CHGNet 0.3.0+D3(BJ) (machine-learned potential) predicts that C18H8B2N4O4 (space group P-1) (at 1 GPa) has a volume of 9.8 Å³ per atom. Experiment gives C18H8B2N4O4 (P-1) at ambient pressure a volume of 11.64 Å³/atom (173 K, diffraction).
DFT-r2SCAN predicts that ZnSe (space group R3m, rhombohedral) has a volume of 22.7 Å³ per atom. Experiment gives ZnSe (F-43m) a volume of 22.55 Å³/atom (diffraction).
DFT-r2SCAN gives Ca3Al2P4 (space group C2/c, monoclinic) an elastic Debye temperature of 470.7 K.
DFT-PBEsol predicts that RbCd2Zn2As3 (space group P-4m2, tetragonal) (remark: doubtful: the gap is so narrow that the bands may be inverted) has a mean electron effective mass of 0.18 electron masses.
SevenNet-l3i5 (machine-learned potential) gives LaZrC2 (space group R-3m, rhombohedral) a formation energy of -0.26 eV per atom.
vdW-DF-cx predicts that KBa2O6I (space group R-3, rhombohedral) (+0.8% uniaxial strain along [11-20]) has a mean electron effective mass of 0.57 electron masses.
mBEEF predicts that Hf2Fe2Ir4CoNi3Ga4 (space group Fmm2) has a net magnetic moment of 0.53 μB per atom.
GAM gives Sc5Al3 (space group I4/mcm) a formation energy of -0.25 eV per atom.